* HfSiC2 (space group No. 156): GGA-PBE lattice constant a 3.316 Å, lattice constant c 16.68 Å, density 7.228 g/cm³, mean distance to the nearest neighbour 1.995 Å
* Mg2GeSiN4 (space group Pc): revPBE+D3 (remark: doubtful: it includes the strain energy of another functional's geometry) formation energy -1.1 eV/atom
* Hf2NbTiO8 (space group P-42m): GGA-PBE (remark: doubtful) spin polarisation near the Fermi level 50.42 %
* ordered Ga0.5Al0.5Sb (space group No. 12), (001) plane strained biaxially by +2%: r²SCAN calculated band gap 0.0 eV
* NiAs-type CrSb, ferromagnetic: GGA-PBEsol density of states within about 0.2 eV of the Fermi level 0.590 states/eV per atom, mean Fermi velocity 4.400 10⁵ m/s, spin polarisation near the Fermi level 22.38 %, largest spin moment on one atom 2.618 μB, Drude plasma energy (mean over directions) 4.299 eV, Drude plasma energy (in the basal plane) 4.296 eV [experiment: CrSb (P63/mmc): ordered moment = 2.7 μB (for Cr, 298 K, neutron diffraction)]
* IrNiCuAl (space group No. 99): WC density of states within about 0.2 eV of the Fermi level 0.662 states/eV per atom, mean Fermi velocity 3.189 10⁵ m/s
* Mg3CdZn2O6 (space group No. 8), (001) plane strained biaxially by +1.2%: GGA-PBEsol volume 13 Å³/atom
* K3W2OBr10 (space group No. 139): GGA-PBE formation energy -1.2 eV/atom
* InGa2As3 (space group No. 156): r²SCAN volume 25 Å³/atom
* VMo2CrN4 (space group No. 187): rSCAN density of states within about 0.2 eV of the Fermi level 0.445 states/eV per atom
* B11 TiAg (space group No. 129): r²SCAN volume 17 Å³/atom [experiment: TiAg (P4/mmm): volume = 17.17 Å³/atom (diffraction)]
* HfZr2TiN4 (space group Pmm2), +3% biaxial strain in the (001) plane: GGA-PBEsol density of states within about 0.2 eV of the Fermi level 0.370 states/eV per atom, energy relative to the unstrained cell 31.31 meV/atom, mean in-plane stress, positive in tension 14.66 GPa
* fcc Cu, +0.8% uniaxial strain parallel to [111]: DFT-LDA volume 11 Å³/atom [experiment: unstrained Cu (Fm-3m): volume = 11.79 Å³/atom (293 K, diffraction)]
* CrN (space group No. 139), (001) plane strained biaxially by +1.2%: MACE-MPA-0 (machine-learned potential) energy relative to the unstrained cell 2.398 meV/atom, mean in-plane stress, positive in tension 3.509 GPa
* AgSn2 (space group No. 139): GGA-PBEsol volume 23 Å³/atom
* NbMo3C2N2 (space group No. 156), +0.8% uniaxial strain parallel to [11-20]: GGA-PBEsol volume 10 Å³/atom
* MnPtNi (space group No. 156): PET-OMat-S (machine-learned potential) (remark: not the ground state) formation energy -0.1 eV/atom
* cubic KTaO3, (111) plane strained biaxially by +1.6%: PBE0 calculated band gap 4.1 eV [experiment: unstrained KTaO3 (Pm-3m): band gap = 3.5 eV (powder, diffuse reflectance)]
* CuCo7V4O16 (space group No. 25): PBE+U largest spin moment on one atom 2.860 μB
* H4ScNF4 (space group No. 140), at a pressure of 4 GPa: GLLB-SC electron effective mass 0.64 m_e
* ordered Sn0.5Si0.5O2 (space group No. 65), (100) plane strained biaxially by -0.8%: CHGNet 0.3.0+D3(BJ) (machine-learned potential) volume 10 Å³/atom
* MnP-type FeAs: GGA-PBE largest spin moment on one atom 1.151 μB [experiment: ordered moment = 0.5 μB (MnP type, for Fe, double-helical magnetic order)]
* Ni3Al (space group No. 221), fixed Ni3Sb cell: PET-OMat-S (machine-learned potential) (remark: without LO-TO splitting) highest zone-center phonon 244 cm-1
* Hg2MgZnS4 (space group P3m1), P3m1 order with 30% unlike pairs: GGA-PBEsol energy relative to the P3m1 order with 40% unlike pairs 0.320 meV/atom